Computed values

Formula; Symmetry; System; Method; Remark; Mean atomic volume [Å³ per atom]; lab value
L10 FePd; P4/mmm; -; LAK; -; 15; -
MgZnCu; Imma, no. 74; +2.4% uniaxial strain along [100]; PBE; -; 16; -
cubic double perovskite Cs₂AgSbI₆; -; -; PBEsol; -; 41; -
RuWNiAl; F-43m; -; PBE; -; 14; -
ordered Si₀.₅Ge₀.₅; P3m1, no. 156; -1.5% biaxial strain in the (11-20) plane; GFN1-xTB (tight binding); -; 23; -
PdNiGe₂; Pmn2₁, no. 31; -; PBEsol; -; 15; -
2H-AlP; -; -; r2SCAN; -; 21; -
SnGeSi₂O₈; Cmm2, no. 35; -1% biaxial strain in the (001) plane; rigid-ion Morse (force field); -; 9; -
InGa₂As₃; P3m1, no. 156; at 1.5 GPa; PET-OMAD-S (machine-learned potential); -; 24; -
zinc blende TiC; -; -; GFN1-xTB (tight binding); -; 12; TiC (Fm-3m): volume 10.13 Å³/atom (diffraction)
1T-PdTe₂; -; at 6 GPa; PBE; -; 23; PdTe2 (P-3m1) at ambient pressure: volume 23.90 Å³/atom (113 K, diffraction)
MgCd2Hg3Te6; P3m1; -; SevenNet-l3i5 (machine-learned potential); -; 36; -
NaAlTe₂; I4/mcm, no. 140; -; PBE; -; 30; -
CrFeZnTl; P4mm, no. 99; -; PBE; not the ground state; 16; -
BN; Fmm2, no. 42; -; LDA; -; 9; BN (F-43m): volume 5.91 Å³/atom (diffraction)
Ni; -; -; PBE; -; 11; volume 10.94 Å³/atom (diffraction)
WTiSi₂; Pmc2₁, no. 26; -1.5% uniaxial strain along [010]; PET-OMat-S (machine-learned potential); -; 14; -
PbAl₂TiO₆; I4̄2m, no. 121; -; MACE-MPA-0 (machine-learned potential); -; 10; -
SrPbSnTiO6; I-4; -; PET-OMat-S (machine-learned potential); -; 13; -
La₂YAlO₆; P3m1, no. 156; -; PBE; -; 14; -
ordered Hf₀.₅Zr₀.₅O₂; P4̄m2, no. 115; +1.2% biaxial strain in the (001) plane; r2SCAN; -; 11; -
La₁₁Fe₄In₉; Cmmm, no. 65; -; PBE; -; 28; -
SnHfSiO₆; P2, no. 3; -2% biaxial strain in the (001) plane; MACE-MPA-0 (machine-learned potential); -; 20; -
RuCo₈Zn₇Sb₈; Fm3̄m, no. 225; -; PBE; -; 16; -